Computed values

compound; symmetry; system; method; remark; cell volume per atom [Å³ per atom]; experimental value
fluorite-type platinum dialuminide; -; -; PBE; -; 18; volume = 17.20 Å³/atom (diffraction)
GeNbSi7W3; I4mm; -; PBE; -; 14; -
Al2NbRu3; Cmmm; +2.4% [001] uniaxial strain; MACE-MPA-0 (machine-learned potential); -; 15; -
B1-MoN; Fm-3m; -; PET-OMat-S (machine-learned potential); -; 10; MoN (P63mc): volume = 10.01 Å³/atom (diffraction)
Ge5Si7; Cm; -; r²SCAN; -; 21; -
AgAuNi2; C2/m; alternating spin-up and spin-down (100) planes; PBE; -; 15; -
PtRu3; Imm2; -; PET-OMAD-S (machine-learned potential); -; 14; -
BrClCoH4O2; Cm; alternating spin-up and spin-down (001) planes; LDA+U; doubtful; 13; -